Crystal; Symmetry; Case; Theory; Remark; Result; measured
Mg₃BN₃; No. 123; under biaxial strain of -3% in the (001) plane; PBEsol; without LO-TO splitting; highest zone-center phonon 1767 cm-1; -
Mg2AsP7; P1; +2% biaxial strain in the (001) plane, other dimensions held; LDA; -; computed smallest direct gap 0.493 eV; -
Nb₄VN₅; No. 38; -; WC; doubtful: it includes the strain energy of another functional's geometry; formation energy -1.31 eV/atom; -
LaYBi2; R-3m; +1% biaxial strain in the (10-10) plane; HSE06; -; computed band gap 0.00 eV; -
ZrTiSe₂Te₂; No. 156; uniaxially strained by +1% along [112̄0]; r²SCAN+D3(BJ); -; lowest optical phonon at the zone centre (negative if imaginary) 24.22 cm⁻¹; -
RuPtZnAl; No. 216; -; PBEsol+DMFT; -; "largest lasting moment of a d shell in the paramagnet 0.075 μB; largest instantaneous moment of a d shell 1.360 μB; mass enhancement of the quasiparticles 1.126"; -
LaPtSbO₆; No. 149; -; LDA; without LO-TO splitting; highest zone-center phonon 679 cm-1; -
HgZn3S3Te; P3m1; -; PET-OMAD-S+D3(BJ) (machine-learned potential); -; "elastic constant C44 12.96 GPa; Poisson's ratio (Hill average) 0.377; longitudinal speed of sound in a polycrystal 3.891 km/s; transverse speed of sound in a polycrystal 1.728 km/s; elastic Debye temperature 208.5 K"; -
Al₂B₅N₆P; No. 160; under biaxial strain of +3% in the (0001) plane; GFN1-xTB (tight binding); -; "density of states within about 0.4 eV of the Fermi level 0.035 states/eV per atom; energy relative to the unstrained cell 16.71 meV/atom; mean in-plane stress, positive in tension 10.40 GPa"; -
Ga4AlAs3N2; C2; -; LDA; -; volume 16.8 Å³/atom; -
PdV; Pm-3m; -; RPA@PBEsol; doubtful: it includes the strain energy of another functional's geometry; formation energy -0.06 eV/atom; -
CuGeNO; Pmc21; -; r²SCAN+D3(BJ)-ATM; doubtful; hole mass (harmonic mean over directions) 1.138 m_e; -
ZnS; No. 180; -; rev-vdW-DF2; -; volume 17.8 Å³/atom; ZnS (8-layer polytype, P63mc): volume 19.71 Å³/atom (diffraction)
LiAgZnSiSe₄; No. 82; -; LDA; -; computed smallest direct gap 1.253 eV; -
HfZrIn; No. 129; under biaxial strain of -1.2% in the (110) plane; r²SCAN; -; lowest optical phonon at the zone centre (negative if imaginary) 73.33 cm⁻¹; -
Cd₇S₄Se₃; No. 44; -; HSE06; -; volume 26.9 Å³/atom; -